Computed values

HSE06@PBE predicts that GeSi3O8 in Cmmm (+2.25% shear strain between [010] and [001]) has a theoretical minimum direct band gap of 5.918 eV.
PBE gives GeCSi2O8 in P3 a theoretical minimum direct band gap of 4.111 eV.
PBEsol gives Tl2AgAsI6 in Fm-3m (at 2 GPa) a theoretical minimum direct band gap of 1.106 eV.
MS2 predicts that ScAlBN3 in P3m1 has a theoretical minimum direct band gap of 3.018 eV.
GW (G0W0 from PBE) predicts that Li2CuBr3 in P-3m1 has a theoretical minimum direct band gap of 3.532 eV.
HSE06 gives an isolated sheet of WTeSe a theoretical minimum direct band gap of 1.689 eV.
PBEsol predicts that an isolated sheet of Pb3BiSb5Te12 has a theoretical minimum direct band gap of 1.021 eV.
PBEsol predicts that GaAl3N4 in P-43m (at a pressure of 8 GPa) has a theoretical minimum direct band gap of 3.334 eV. When Al0.75Ga0.25N (alloy, wurtzite, P63mc) is measured, the band gap is 5.25 eV (film, 300 K, deep-UV photoluminescence).
PBEsol predicts that α-CsPbI3 in Pm-3m has a theoretical minimum direct band gap of 1.402 eV.
LDA predicts that HfTi2SiO8 in Pm has a theoretical minimum direct band gap of 1.697 eV.
GW (G0W0 from PBE) gives hexagonal BN (+1.5% (0001) biaxial strain) a theoretical minimum direct band gap of 4.951 eV. Measurements on BN (hexagonal (h-BN), P63/mmc) find a smallest direct gap of 6.45 eV (film, doped, 300 K, photocurrent excitation spectroscopy).
r2SCAN+D3(BJ) gives BaCd2P2 in P-3m1 ((0001)-plane biaxial strain: -2.4%, cell clamped out of plane) a theoretical minimum direct band gap of 1.224 eV. Measurements on unstrained BaCd2P2 (P-3m1) find a band gap of 1.46 eV (powder, photoluminescence).
GW (G0W0 from PBE) predicts that gamma-GaSe has a theoretical minimum direct band gap of 1.707 eV. Experiment gives it a band gap of 2.0 eV.
PBE gives HfZrS4 in P2/m a theoretical minimum direct band gap of 0.902 eV.
HSE06 gives Si a theoretical minimum direct band gap of 3.329 eV. Experimentally, it has a smallest direct gap of 3.4 eV (298 K, at Γ).
HSE06 gives Janus SnSSe a theoretical minimum direct band gap of 2.060 eV.
PBEsol predicts that Hf2SiN4 in R3m (remark: doubtful: the gap is so narrow that the bands may be crossed or inverted) has a theoretical minimum direct band gap of 0.187 eV.
GW (G0W0 from PBE) gives cubic SrTiO3 in Pm-3m a theoretical minimum direct band gap of 3.627 eV. In experiments on it, the smallest direct gap is 3.75 eV (perovskite, ellipsometry).
HSE06@PBE gives LuYAl2O6 in P4/mmm a theoretical minimum direct band gap of 5.510 eV.
HSE03 gives Mg4HgO5 in Immm a theoretical minimum direct band gap of 2.905 eV.
PBE+U predicts that TiGe2S2O4 in P1 has a theoretical minimum direct band gap of 2.336 eV.
PBEsol predicts that GaAs has a theoretical minimum direct band gap of 0.378 eV. Experimentally, it has a band gap of 1.4 eV (300 K).
HSE06 predicts that Cd2Zn3S4Se in R3m (at a pressure of 1.5 GPa) has a theoretical minimum direct band gap of 2.406 eV.
r2SCAN+D3(BJ) gives In3P2As in P3m1 a theoretical minimum direct band gap of 0.681 eV.
HSE06@PBE predicts that ε-InSe (-0.8% (0001) biaxial strain) has a theoretical minimum direct band gap of 1.051 eV. Experimentally, unstrained InSe (P-6m2) has a band gap of 1.31 eV (4 K, near-band-edge photoluminescence peak).
GW (G0W0 from PBE) gives zinc-blende AlP in F-43m (+2.4% biaxial strain in the (110) plane) a theoretical minimum direct band gap of 3.445 eV. Experiment gives unstrained AlP (F-43m) a smallest direct gap of 3.62 eV.
PBE0 gives In3GaAlP5 in R3m a theoretical minimum direct band gap of 2.297 eV.
HSE06@PBE gives Cs2FCl in R-3m (-1.2% (0001) biaxial strain) a theoretical minimum direct band gap of 6.314 eV.
HSE06@PBE gives InAl2N3 in Cmc2_1 a theoretical minimum direct band gap of 2.664 eV.
r2SCAN predicts that CuAu-ordered InGaSb2 (shear strain of +1.8% between the [100] and [001] directions) (remark: doubtful: the gap is so narrow that the bands may be crossed or inverted) has a theoretical minimum direct band gap of 0.064 eV. Experiment gives unstrained Ga0.5In0.5Sb (alloy, F-43m) a band gap of 0.43 eV.
rVV10 gives ScSnGeSbSe5 in P3m1 a theoretical minimum direct band gap of 0.710 eV.
HSE06 predicts that 1T-HfS2 in P-3m1 has a theoretical minimum direct band gap of 2.768 eV.